Computed values

In2Zn2S5 (space group R3m) | r²SCAN+rVV10 | mean atomic volume 22 Å³ per atom; vs experiment: volume = 22.00 Å³/atom (diffraction)
hexagonal YSi2 | r²SCAN+rVV10 | mean atomic volume 19 Å³ per atom; vs experiment: volume = 17.53 Å³/atom (diffraction)
α-Zn3P2O8 | HSE06 | mean atomic volume 13 Å³ per atom; vs experiment: volume = 12.80 Å³/atom (diffraction)
Fe2Cu3CaSb2O12 (space group Pn-3) | r²SCAN+U | mean atomic volume 11 Å³ per atom
Ba2Ag5Hg (space group Cmcm) | r²SCAN+rVV10 | mean atomic volume 26 Å³ per atom
Bi2TeSe5 (space group Cmcm) | r²SCAN+D4 | mean atomic volume 34 Å³ per atom
delta-SrSiO3 | r2SCAN | mean atomic volume 14 Å³ per atom; vs experiment: SrSiO3 (C2/c): volume = 14.87 Å³/atom (293 K, diffraction)
CrCuSbO6 (space group P4_2nm) | r²SCAN+U | mean atomic volume 10 Å³ per atom